Crystal  Space group  Method  Remark  E_form [eV per atom]  measured
FeB-type YPt  -  PBE  -  -1.3  formation enthalpy -208 kJ/mol, or -1.078 eV/atom (powder, direct synthesis calorimetry at 1473 K)
rutile-type ruthenia  -  PBEsol  -  -1.1  formation enthalpy -305.1 kJ/mol, or -1.054 eV/atom (298 K, Kubaschewski thermochemical tables)
β-sodium disulphide  -  PET-OMat (a learned potential that was trained on PBE), at its own relaxed structure and not DFT's  -  -0.8  formation enthalpy -398 kJ/mol (powder, 298.15 K, experimental value quoted from the National Bureau of Standards tables)
Ca₂CuO₃ (dicalcium cuprate)  Immm, #71  HSEsol  -  -2.3  -
triclinic thallium antimony disulfide  -  rev-vdW-DF2  -  -0.4  -
cubic mercury difluoride  -  BLYP  -  -1.3  formation enthalpy -405 kJ/mol (298 K)
AuCl₃ (auric chloride)  P2₁/c, #14  RPBE  it relaxed far from the starting structure  -0.3  formation enthalpy -118 kJ/mol (298 K)
alpha-tin(II) oxide  -  optB86b-vdW  -  -1.4  formation enthalpy -286 kJ/mol, or -1.48 eV/atom (tetragonal)
hexagonal Pd2Ge  P-62m  HSE06  -  -0.7  -
CsErZnTe₃  Cmcm, #63  PBEsol  -  -1.1  -
Zn2MoO4(SeO3)  P21  revTPSS  -  -1.4  -
CsBa₂SnS₄Cl  P2₁/c, #14  optB88-vdW  -  -1.8  -
La2O2Te  I4/mmm  r2SCAN0  -  -3.4  -
Rb₂CuCl₄ (rubidium tetrachlorocuprate(II))  Cmce, #64  r²SCAN  -  -1.6  -
Ti4O7  P-1  MS2  -  -3.1  formation enthalpy -3389.6 kJ/mol (298 K)
BaSn₂S₅  Pccn, #56  BEEF-vdW  -  -0.9  -
beta-NbPt₃  -  PBEsol  -  -0.7  -
alpha-indium monochloride  P2₁3, #198  revTPSS  -  -0.8  formation enthalpy -186 kJ/mol, or -0.964 eV/atom (298 K)
Zr₂Ag  I4/mmm, #139  HSE06  -  -0.1  -
Ag₂In₂GeSe₆  Cc, #9  LDA  -  -0.3  -
fluorite zirconium(IV) oxide  -  optB86b-vdW  -  -3.6  ZrO2 (α, P21/c): formation enthalpy -1097.5 kJ/mol (298 K)
ZrSeS  P3m1, #156  B3LYP  it relaxed far from the starting structure  -1.7  -
Pb5(PO4)3Cl  P63/m  r2SCAN+rVV10  -  -2.1  -
CeRhAs  Pnma  AM05  -  -1.1  -